{"compound": "Zr₃GeO", "space_group": "Cmcm", "method": "isotropic Eliashberg theory in r²SCAN", "superconducting temperature by isotropic Eliashberg theory [K]": 0.0}
{"compound": "V₂RuN", "space_group": "P6₃/mmc", "method": "isotropic Eliashberg theory in PBEsol", "superconducting temperature by isotropic Eliashberg theory [K]": 1.1}
{"compound": "ScPdGa", "space_group": "Pnma", "method": "isotropic Eliashberg theory in r²SCAN", "superconducting temperature by isotropic Eliashberg theory [K]": 1.5}
{"compound": "Ca₂Rh₃Ge", "space_group": "R-3m", "method": "isotropic Eliashberg theory in PBEsol", "superconducting temperature by isotropic Eliashberg theory [K]": 0.1}
{"compound": "La₂ZnSb₄", "space_group": "P-4m2", "method": "isotropic Eliashberg theory in r²SCAN", "superconducting temperature by isotropic Eliashberg theory [K]": 0.1}
{"compound": "Ti₂GaN MAX phase", "method": "isotropic Eliashberg theory in PBEsol", "superconducting temperature by isotropic Eliashberg theory [K]": 0.0}
{"compound": "Ca₃LaIn₄", "space_group": "R-3m", "method": "isotropic Eliashberg theory in PBEsol", "superconducting temperature by isotropic Eliashberg theory [K]": 0.6}
{"compound": "Sr₂Ir₂In", "space_group": "C2/c", "method": "Allen and Dynes's formula (on r²SCAN's linear response, with PBEsol's spin-orbit correction)", "superconducting temperature by isotropic Eliashberg theory [K]": 0.3, "coherence length without defects in r2SCAN, with any correction for spin-orbit coupling [nm]": 675}
{"compound": "ZrNbB₄", "space_group": "P6/mmm", "method": "isotropic Eliashberg theory in PBEsol", "superconducting temperature by isotropic Eliashberg theory [K]": 0.1}
{"compound": "Zr3ON", "space_group": "R-3", "method": "isotropic Eliashberg theory in r²SCAN", "superconducting temperature by isotropic Eliashberg theory [K]": 5.5}
{"compound": "Li₂AgGa₂", "space_group": "R-3m", "method": "isotropic Eliashberg theory in r²SCAN", "superconducting temperature by isotropic Eliashberg theory [K]": 0.5}
{"compound": "Ta₂Se", "space_group": "P4/nmm", "method": "isotropic Eliashberg theory in PBEsol", "superconducting temperature by isotropic Eliashberg theory [K]": 5.9, "experimental value": "superconducting temperature 3.8 K (by susceptibility, resistivity and heat capacity, on a polycrystal)"}